Calculated properties

| crystal | symmetry | case | experiment | functional | computed energy gap [eV] |
|---|---|---|---|---|---|
| ordered GeS0.25Se0.75 | Pm | +2% biaxial strain in (001), no Poisson relaxation | GeS0.25Se0.75 (alloy, Pnma): band gap = 1.27 eV (nanostructure, diffuse reflectance) | HSE06@PBE | 1.59 |
| HfMo2Se6 | P-3m1 | - | - | HSE06 hybrid DFT | 0.00 |
| GeSi3C3Sn | R3m | -0.5% axial strain in the [1-100] direction | - | GFN1-xTB (tight binding) | 0.00 |
| LiBaB3S6 | Cc | - | - | HSE06@PBE | 3.90 |
| LuGaYN3 | Imm2 | - | - | HSE06@PBE | 2.29 |
| ZnGeO3 | R3m | - | - | vdW-DF-C09 | 0.00 |
| K2NiF4-type La2CoO4 | - | non-spin-polarized | - | DFT-LDA | 0.00 |
| LaAlTa2O8 | P2 | - | - | DFT (PBEsol) | 3.53 |
| Cs5RbBr6 | P2/m | - | - | GW (G0W0@PBE) | 6.50 |
| LiInO2 | P4/mmm | starting from the P4/mmm structure | LiInO2 (tetragonal, I41/amd): band gap = 4.0 eV (powder, UV-vis diffuse reflectance) | DFT-LDA | 0.00 |
| Ga3Al2P4As | Cm | uniaxial strain ∥ [001]: +3%, transverse dimensions constant | - | HSE06@PBE | 2.05 |
| C49 TiSi2 | Cmcm | +1% uniaxial strain along [010] | unstrained TiSi2 (C49, Cmcm): band gap = 0 eV (metallic, no gap) | DFT (PBE) | 0.00 |